Computed values

[PET-OMAD-S (machine-learned potential)] orthorhombic Ga2AlAs3 [Imm2, orthorhombic]: atomic volume = 23 Å³/atom
[PET-OMat-S (machine-learned potential)] hexagonal HfZr [P-6m2, hexagonal]: atomic volume = 23 Å³/atom
[GFN1-xTB (tight binding)] monoclinic In4PAs3 [Cm, monoclinic]: atomic volume = 28 Å³/atom
[LDA] Co3Ni3Sn4S4 [Cm]: atomic volume = 15 Å³/atom
[MACE-MPA-0 (machine-learned potential)] trigonal SnGe2SeTe2 [P3m1, trigonal]: atomic volume = 29 Å³/atom
[GGA-PBEsol] tetragonal SrCaScVO6 [I-4, tetragonal]: atomic volume = 12 Å³/atom
[SevenNet-l3i5 (machine-learned potential)] trigonal Si3CGe2 [P3m1, trigonal]: atomic volume = 18 Å³/atom
[PBE+D3(BJ)] tetragonal In2TeSe [P4/mmm, tetragonal]: atomic volume = 27 Å³/atom
[PET-OMat-S (machine-learned potential)] cubic Cd4TeSe3 [Pm-3m, cubic]: atomic volume = 25 Å³/atom
[GGA-PBEsol] fcc titanium: atomic volume = 17 Å³/atom [experiment: Ti (P63/mmc): volume 17.64 Å³/atom (diffraction)]
[MEAM (force field)] 3C-silicon carbide [F-43m, cubic]: atomic volume = 10 Å³/atom [experiment: volume 10.35 Å³/atom (diffraction)]
[r²SCAN] monoclinic GaAl3InSb5 [Cm, monoclinic]: atomic volume = 30 Å³/atom